DFT results

crystal; space group; case; functional; remark; result; expt.
Li2ZnSiS2Te2; C2; -; PET-MAD-S 1.6+D3(BJ) (machine-learned potential); -; average volume per atom 23 Å³/atom; -
Pd2CoRhAs2; No. 115; substitutional Fe impurity at the Pd site, sublattice concentration 1/8; WC; -; "DOS within ~0.4 eV of EF 0.415 states/eV per atom; spin polarization ratio near the Fermi energy -33.43 %; total spin magnetic moment of the cell 2.488 μ_B; largest on-site spin moment 2.787 μ_B"; -
FeSc2Mg; No. 123; (1 1 0)-oriented surface, 8.8-Å-thick slab; r2SCAN; -; theoretical energy gap 0.0 eV; -
Ta2V3Re6Si; Amm2; -; PET-MAD-S 1.6 (machine-learned potential); -; bulk modulus K 227 GPa; -
W2Mo4C5Si; P3m1; Sn substituting for Si, 1 in 4; r2SCAN; -; DOS within ~0.4 eV of EF 0.380 states/eV per atom; -
La6PSb5; No. 12; (0 1 0)-oriented surface, 20.3-Å-thick slab; PBEsol; -; DOS within ~0.2 eV of EF 0.297 states/eV per atom; -
ZnCuTe2; No. 156; (11-20)-oriented surface, 6.2-Å-thick slab; r2SCAN; -; "nearest-neighbor distance averaged over all atoms 2.534 Å; distance between the top and bottom atomic planes of the slab 4.662 Å; minimum nearest-neighbour distance 2.503 Å"; -
MgLiH3; No. 148; (11-20)-oriented surface, 5.0-Å-thick slab; PBEsol; -; surface formation energy 0.6 J/m²; -
Cs2N3Br; No. 127; (1 0 0)-oriented surface, 6.3-Å-thick slab; HSE06; -; electron affinity (EA) 1.0 eV; -
Co5AlNb2; No. 21; -; r2SCAN; -; enthalpy of formation -0.1 eV atom⁻¹; -
Be2Hf; P6/mmm; Ti substituting for Hf, 1 in 12; r2SCAN; -; DOS within ~0.4 eV of EF 0.520 states/eV per atom; -
Y3Zn2Ga; -; (110) film, about 8 Å thick; LDA; -; workfunction 3.8 eV; -
PbS; P21/m; (010) surface, 8.0 Å film; r2SCAN; -; electron affinity (EA) 3.6 eV; PbS (Fm-3m): electron affinity 4.6 eV (300 K)
Cu2Ti; No. 194; -; EAM (force field); -; minimum optical phonon frequency ω_min at the Γ point (imaginary modes negative) 63.11 cm^-1; -
Zn2CdSSe2; No. 119; neutral Zn-on-Cd antisite defect, 30-atom supercell, elemental reference states; HSE06; doubtful: it includes the strain energy of another functional's geometry; defect formation energy -0.3 eV; -
MoTiGe4; No. 12; substitutional Zr impurity at the Ti site, sublattice concentration 1/6; r2SCAN+D3(BJ); doubtful: it includes the strain energy of another functional's geometry; substitution energy E_sub 0.0 eV; -
pseudobrookite TiGa2O5; -; -; r2SCAN; -; "volumetric mass density 4.974 g cm⁻³; nearest-neighbor distance averaged over all atoms 1.890 Å; a-axis lattice constant 3.639 Å; length of lattice vector b 9.820 Å; length of lattice vector c 9.991 Å; average distance between Ga and its 6 nearest neighbours 2.007 Å"; -
PdNbGe; No. 189; -; HSE06; -; DOS within ~0.4 eV of EF 0.550 states/eV per atom; -
tantalum diboride; No. 164; substitutional Cu impurity at the Ta site, sublattice concentration 1/18; r2SCAN; -; "a-axis lattice constant 3.085 Å; length of lattice vector c 3.315 Å; mean dopant–neighbour distance over the 12 closest atoms 2.451 Å; relative change in mean atomic volume -0.101 %"; -
SiGe; No. 38; neutral Ge self-interstitial, +1.5% biaxial (10-10) strain, 32-atom supercell, Ge-rich conditions; PET-OMat-S (machine-learned potential); -; defect formation energy 3.3 eV; -
Pd6MnCr; No. 123; substitutional Sb impurity at the Cr site, sublattice concentration 1/4; r2SCAN; -; "DOS within ~0.4 eV of EF 0.965 states/eV per atom; spin polarization ratio near the Fermi energy 17.68 %; total spin magnetic moment of the cell 29.78 μ_B; largest on-site spin moment 4.320 μ_B"; -
Al3Ni3PtCo; No. 99; neutral Al vacancy (site 1 of 3), supercell size: 32 atoms; optB88-vdW; -; DOS within ~0.4 eV of EF 0.695 states/eV per atom; -
Ta2NbMoS8; Pmm2; neutral S vacancy (next to 2 Nb and 1 Ta), 24-atom cell, from the pure elements; HSE06+D3(BJ); doubtful: it includes the strain energy of another functional's geometry; defect formation energy 3.0 eV; -
silicon dioxide; No. 58; substitutional N impurity at the O site (site 1 of 3), 3.12% N doping; r2SCAN; -; "total spin magnetic moment of the cell 1 μ_B; largest on-site spin moment 0.610 μ_B"; -
germanium phosphide; No. 166; atomically thin sheet, layer count 2; HISS; -; theoretical energy gap 1.4 eV; bulk GeP (C2/m): band gap 0.9 eV
Rb2NaP; P63/mmc; -; PET-OMAD-S (machine-learned potential); without LO-TO splitting; top zone-centre optical mode 169 cm^-1; -
Mo2WSe4Te2; No. 8; atomically thin sheet, layer count 2; r2SCAN; doubtful; harmonic average of the effective mass of holes over crystal directions 0.605 m_e; -
TlCdZrF7; Cmcm; neutral Tl vacancy, 40-atom cell; MS0; -; "total spin magnetic moment of the cell 0.999 μ_B; largest on-site spin moment 0.477 μ_B"; -
Bi3Pt2Mg8; No. 65; neutral Pt vacancy, 26-atom supercell, elemental reference states; r2SCAN; -; defect formation energy 3.3 eV; -
AuLaO; No. 166; (11-20)-oriented surface, 8.1-Å-thick slab; SCAN+rVV10; doubtful: it includes the strain energy of another functional's geometry; surface formation energy 0.9 J/m²; -
Ag4YMg6; No. 187; substitutional Ca impurity at the Mg site (4-fold site), sublattice concentration 1/18; LDA; doubtful: it includes the strain energy of another functional's geometry; substitution energy E_sub 0.2 eV; -
GaNiSc2; No. 123; -; PET-OMat-S (machine-learned potential); -; minimum optical phonon frequency ω_min at the Γ point (imaginary modes negative) 120.3 cm^-1; -